First-principles data

AlCo5 [P-62m], (10-10) slab, 14.9 Å slab by r2SCAN => DOS within ~0.2 eV of EF 0.734 states/eV per atom, DOS spin polarization near EF -63.44 %, largest local spin magnetic moment μ_spin 1.958 Bohr magnetons
β-WO3 [Pbcn] by HSE06 => computed max. energy gap near EF 2.890 eV, computed HOMO-LUMO gap 2.890 eV; vs experiment: WO3 (P21/c): band gap = 2.75 eV (crystalline)
Cu2Sr3Ba [C2/m] by PBEsol => formation energy per atom -0.03 eV per atom
W2InRbO8 [P-3m1], vanadium atom occupying a tungsten lattice site, 1 in every 6 substituted by PBEsol => net μ_spin per cell 1 Bohr magnetons, largest local spin magnetic moment μ_spin 0.373 Bohr magnetons
In2IrSr, (001) film, ~8 Å thick, outermost In replaced by Cd by PBEsol => mean NN distance 2.803 Å, height difference Δz between the highest and lowest atoms 7.034 Å, distance from a substituted site to the nearest host atom in the film 2.717 Å
GeS [P63mc], sheet, 1 layer by HSE06 => computed minimum vertical band gap 3.508 eV; vs experiment: bulk GeS (Pnma): smallest direct gap = 1.6 eV (single crystal, room-temperature absorption)
AlGa2Ru3, (010) film, ~13 Å thick ({110} of the parent cubic lattice) by WC => computed electronic band gap 0.00 eV
ZrS2, V substituting for Zr in a sheet, 25% V by LDA (remark: doubtful) => electron work function 6.19 eV
AuMgCa2 [P4/mmm], (110) slab, 5.1 Å slab by r2SCAN => computed electronic band gap 0.00 eV
GaIn4P5 [I-4], aluminum atom occupying an indium lattice site, x_Al = 25% by HSE06 => a 9.043 Å, unit-cell edge length c 5.727 Å, average distance from the impurity site to the 4 nearest atoms 2.379 Å, per-atom volume change ΔV/V0 -4.547 %
BNbO4 [F-43m], (110) slab, 13.4 Å slab by HSE06 => computed electronic band gap 3.03 eV
ThCl4 [I4_1/a], (110) slab, 9.1 Å slab by PBEsol => surface energy σ 0.21 J m-2